{"formula": "Mo₃B₂", "sg": "P4/mbm", "case": "Gd(Mo) (12-fold site), 1 in 18", "xc": "DFT-PBEsol", "lattice constant a [Å]": 6.030, "lattice constant c [Å]": 3.149, "mean distance from the doped site to its 12 nearest neighbours [Å]": 2.690, "change in volume per atom [%]": 2.292}
{"formula": "(001)-oriented NiHfAs₂ surface", "sg": "Pnma", "case": "6.5 Å film", "xc": "optB88-vdW", "work function [eV]": 4.95}
{"formula": "(100)-oriented ZrPt₂Si₂ surface", "sg": "P4/nmm", "case": "3.9 Å film", "xc": "DFT-HSE06", "remark": "doubtful", "density of states within about 0.2 eV of the Fermi level [states/eV per atom]": 0.519}
{"formula": "BaZnSn₂", "sg": "C2/c", "case": "Ag(Zn), 1 in 8", "xc": "DFT-HSE06", "density of states within about 0.4 eV of the Fermi level [states/eV per atom]": 0.254}
{"formula": "ordered Sc₀.₄In₀.₂Ga₀.₄N", "sg": "R3̄m", "case": "V(Sc)⁰, 40-atom cell", "xc": "OFR2", "remark": "doubtful: the moment doesn't fit the electron count, so bands are partly filled on this k-mesh", "net spin moment of the cell [μB]": 1.935, "largest spin moment on one atom [μB]": 0.164}
{"formula": "TaCr₂S₆", "sg": "P3̄1m", "xc": "SevenNet-l3i5 (machine-learned potential)", "remark": "doubtful: it includes the strain energy of another functional's geometry", "energy of mixing from TaS2 and CrS2 in the P-3m1 structure [meV/atom]": -65.74}
{"formula": "M'-LuTaO₄", "sg": "P2/c", "xc": "DFT-r2SCAN", "lattice constant a [Å]": 5.067, "lattice constant b [Å]": 5.423, "lattice constant c [Å]": 5.251, "measured": "a = 5.237, b = 5.424, c = 5.058 Å (M'-type fergusonite, P2/a, ceramic, P2/a setting, powder XRD, on the paper's own axes)"}
{"formula": "CoCu3Al4", "sg": "P4/mmm", "case": "(110) surface, 4.1 Å film", "xc": "DFT-r2SCAN", "magnetic moment [μB per atom]": 0.15}
{"formula": "Ni₂CuAg₅Al₂", "sg": "Pm", "xc": "MS-B86bl", "remark": "doubtful: it includes the strain energy of another functional's geometry", "energy of mixing from NiCu3Al and NiAg3Al in the R3m structure [meV/atom]": 16.12}
{"formula": "(100)-oriented BaMgAu₂Ga surface", "sg": "I4̄m2", "case": "8.9 Å film", "xc": "DFT-HSE06", "remark": "doubtful", "density of states within about 0.2 eV of the Fermi level [states/eV per atom]": 0.379}
{"formula": "ordered Mg₀.₂Zn₀.₈Rh", "sg": "P4/mmm", "case": "Ga(Zn) (site 2 of 2), 1 in 16", "xc": "PET-OMat-S (machine-learned potential)", "substitution energy [eV]": -1.03}
{"formula": "Mg8Au3Sn2", "sg": "Cmmm", "case": "(010) surface, 13.7 Å film", "xc": "mBEEF", "remark": "doubtful: it includes the strain energy of another functional's geometry", "surface energy [J/m²]": 0.81}